First-principles data

Ba2La2O2S3 (C2/m, #12) by vdW-DF → atomic volume 27.6 Å3/atom
Ti3VC2Si2 (Pm) by optB88-vdW → atomic volume 12.8 Å3/atom
Ta4Cu (Fmmm, #69) by DFT (PBEsol) → atomic volume 16.5 Å3/atom
Pb2Si3C4Ge (R3m, #160), at 6 GPa by HSE06 hybrid DFT → atomic volume 14.6 Å3/atom
LaCu2BiO2Se2 (P4mm), +1% biaxial strain in the (100) plane by r2SCAN+D3(BJ) → atomic volume 17.6 Å3/atom
Na2MnSnSTe3 (Cm, #8) by PET-OMat-S (machine-learned potential) → atomic volume 32.0 Å3/atom
SiSe2 (Ibam, #72), at 2 GPa by r2SCAN+D3(BJ) → atomic volume 25.1 Å3/atom [measured: SiSe2 (Ibam) at ambient pressure: volume 28.25 Å³/atom (diffraction)]
cubic antiperovskite Ca3GeO by SOGGA → atomic volume 20.4 Å3/atom [measured: volume 21.14 Å³/atom (diffraction)]
Li2CdSnS4 (I-42m, #121), +1.5% biaxial strain in the (001) plane by PBEsol+D3(BJ) → atomic volume 21.6 Å3/atom [measured: unstrained Li2CdSnS4 (Pmn21): volume 22.48 Å³/atom (296 K, diffraction)]
Mg6CdO7 (R-3m, #166) by PET-MAD-S 1.6 (machine-learned potential) → atomic volume 9.8 Å3/atom
Zn2Hg2SeTe3 (P3m1, #156) by SG4 → atomic volume 29.8 Å3/atom
ZnAl2SiN4 (Pm, #6) by HSE06 hybrid DFT → atomic volume 10.4 Å3/atom
MgBePH (P3m1, #156) by DFT-LDA → atomic volume 11.4 Å3/atom
Al3Ni2 (Immm), -1% biaxial strain in the (100) plane by PET-MAD-S 1.6 (machine-learned potential) → atomic volume 12.9 Å3/atom
HfNiCu (I4mm) by WC → atomic volume 14.2 Å3/atom
Al2S3 (P3m1, #156) by rev-vdW-DF2 → atomic volume 19.7 Å3/atom
K2ZrCl2I4 (C2/m) by PBE0 → atomic volume 39.5 Å3/atom
CdHg2ZnS4 (Cm, #8), -0.5% uniaxial strain along [100] by HSE06 hybrid DFT → atomic volume 24.2 Å3/atom
CaLiScIn (F-43m) by optB88-vdW → atomic volume 24.5 Å3/atom
MgBi2O6 (P42/mnm), +1% biaxial strain in the (001) plane by DFT-LDA → atomic volume 12.9 Å3/atom
CdSnZn2Te4 (I-4, #82), +0.75% uniaxial strain along [001] by DFT-LDA → atomic volume 31.8 Å3/atom
GeSi5 (I-4m2) by DFT (PBEsol) → atomic volume 20.4 Å3/atom
CaIn2O4 (Cmcm, #63) by BLYP → atomic volume 13.8 Å3/atom
POF (P1) by r2SCAN+D3(BJ) → atomic volume 15.6 Å3/atom
TiNbMoCu (F-43m, #216) by PET-MAD-S 1.6 (machine-learned potential) → atomic volume 15.4 Å3/atom
rutile TiO2 by LDA+U → atomic volume 10.2 Å3/atom [measured: volume 10.39 Å³/atom (diffraction)]
BaSrCuO2Se (I4/mmm, #139) by SevenNet-0 (machine-learned potential) → atomic volume 19.7 Å3/atom
LaAuSn (P63mc, #186), -2% biaxial strain in the (0001) plane by OFR2 → atomic volume 25.2 Å3/atom
gamma-CuI (F-43m, #216), at 0.5 GPa by r2SCAN+D3(BJ) → atomic volume 26.4 Å3/atom [measured: CuI (F-43m) at ambient pressure: volume 27.74 Å³/atom (diffraction)]
Ag4Zn2InGa (Cmmm, #65), -0.75% uniaxial strain along [001] by PET-MAD-S 1.6 (machine-learned potential) → atomic volume 17.1 Å3/atom
AuSn (P6/mmm, #191) by TM → atomic volume 23.4 Å3/atom [measured: AuSn (P63/mmc): volume 22.35 Å³/atom (diffraction)]
HfTiPd (P4/nmm) by HISS+SOC → atomic volume 17.6 Å3/atom